Computed values

Within BEEF-vdW, RbSc(SeO3)2 (space group P63mc, no. 186) is found to have a unit-cell parameter a of 5.704 angstrom and a c lattice constant of 12.830 angstrom. Experiment gives it a = 5.593, c = 12.233 Å (298 K, diffraction).

α-TiPt was studied in LDA, where its formation energy per atom equals -1.0 eV/atom.

YbFe2O4 (space group R-3m, no. 166) was studied in PBE+D3 (remark: D3 may have made this false), where its magnetic moment equals 0.1 μB/atom.

CsCl-type ruthenium aluminide was studied in revTPSS, where its isotropic shear modulus equals 117 GPa, its polycrystalline elastic modulus E equals 298 GPa, its aggregate Poisson's ratio equals 0.276, its elastic stiffness c11 equals 343 GPa, its elastic stiffness c12 equals 161 GPa and its elastic stiffness c13 equals 161 GPa. When RuAl (Pm-3m) is measured, the shear modulus is 106 GPa (polycrystal, experimental column of Table 8), the Young's modulus is 271 GPa (polycrystal, experimental column of Table 8) and the Poisson's ratio is 0.28 (polycrystal, experimental column of Table 8).

hexagonal close-packed osmium was studied in vdW-DF2, where its elastic stiffness c33 equals 662 GPa, its elastic stiffness c44 equals 203 GPa and its elastic stiffness c66 equals 207 GPa. In experiments on it, the C33 is 819.9 GPa (single crystal, 300 K), the C44 is 259.2 GPa (single crystal, 300 K) and the C66 is 268 GPa (single crystal).

Within HSE06, CdIn2S4 (space group Fd-3m) is found to have an average volume per atom of 23 Å³/atom. Experimentally, it has a volume of 22.48 Å³/atom (diffraction).

demicheleite-(Br) (BiSBr) (space group Pnma) (on the r2SCAN+rVV10 structure) was studied in PBE0, where its computed energy gap equals 3.3 eV. Experimentally, it has a band gap of 1.88 eV (SbSI type).

perovskite YTiO3 (space group Pnma, no. 62) was studied in r2SCAN, where its elastic stiffness c33 equals 296 GPa, its elastic stiffness c44 equals 75.1 GPa and its elastic stiffness c66 equals 99.9 GPa.

Tl3AsSe3 (thallium arsenic selenide) (space group R3m, no. 160) was studied in PBEsol, where its c lattice constant equals 7.060 angstrom. When it is measured, a = 9.8, c = 7.08 Å.

Within PBE, L12 Zr3Al is found to have a unit-cell parameter a of 4.380 angstrom. Experimentally, it has a = 4.37 Å (L1_2).

pyrite-type nickel disulfide was studied in HSE06, where its spin moment per Ni atom equals 1.52 μ_B. In experiments on it, the ordered moment is 1.205 μB (for Ni, 1.5 K, time-of-flight neutron powder diffraction).

Within optB88-vdW, 2H-tin disulfide is found to have an isotropic shear modulus of 20.9 GPa, a polycrystalline elastic modulus E of 52.0 GPa, an aggregate Poisson's ratio of 0.246, an elastic stiffness c11 of 119 GPa, an elastic stiffness c12 of 32.3 GPa and an elastic stiffness c13 of 13.7 GPa.

C (carbon) (space group Fd-3m, no. 227) was studied in optB88-vdW, where its elastic stiffness c33 equals 1050 GPa, its elastic stiffness c44 equals 554 GPa and its elastic stiffness c66 equals 554 GPa. Measurements on it find a C44 of 577.4 GPa (diamond, single crystal, Brillouin scattering).

Within rev-vdW-DF2, HfAu (space group P4/nmm, no. 129) is found to have a formation energy per atom of -0.6 eV/atom.

Cu (copper) (space group Fm-3m, no. 225) was studied in BEEF-vdW, where its longitudinal sound velocity equals 4.62 km/s, its S-wave velocity VS equals 2.30 km/s and its Debye characteristic temperature equals 327 K. In experiments on it, the longitudinal speed of sound is 5010 m/s (298 K, rolled), the transverse speed of sound is 2.325 km/s (polycrystal, 295 K) and the Debye temperature is 345 K (approximate).

Within r2SCAN, rock-salt RbBr (space group Fm-3m) is found to have an incompressibility of 14 GPa. As measured, it has a bulk modulus of 13.24 GPa (298 K, isothermal).

fayalite (iron orthosilicate) was studied in rVV10 (remark: in its own antiferromagnetic order), where its magnetic moment equals 0.0 μB/atom.

Within HSE06, RbTi2(PO4)3 (space group R-3c, no. 167) is found to have a computed energy gap of 4.5 eV.

D03 Fe3Ga (space group Fm-3m) was studied in r²SCAN0, where its spin moment per Fe atom equals 3.34 μ_B. As measured, it has an ordered moment of 2.5 μB (for Fe).

Within PBE0, Ba3Dy2P4S16 (space group Pbcn, no. 60) is found to have a formation energy per atom of -1.3 eV/atom.

anatase titanium dioxide (space group I41/amd, no. 141) was studied in revPBE+D3, where its average volume per atom equals 11 Å³/atom. In experiments on TiO2 (I41/amd), the volume is 11.17 Å³/atom (diffraction).

Within PBEsol, CdI2-type MgI2 (space group P-3m1) is found to have a formation energy per atom of -1.1 eV/atom. In experiments on MgI2 (P-3m1), the formation enthalpy is -359.8 kJ/mol (298 K).

Ca3Al2Si3O12 (space group Ia-3d, no. 230) was studied in B3LYP, where its formation energy per atom equals -3.3 eV/atom. As measured, it has a formation enthalpy of -6643.4 kJ/mol, or -3.4427 eV/atom (298 K).

Within LAK, SrB6 (strontium hexaboride) (space group Pm-3m, no. 221) is found to have a computed energy gap of 0.3 eV. In the lab, SrB6 (Pm-3m) shows a band gap of 1.0 eV (cubic hexaboride (CaB6 type), 20 K, ARPES).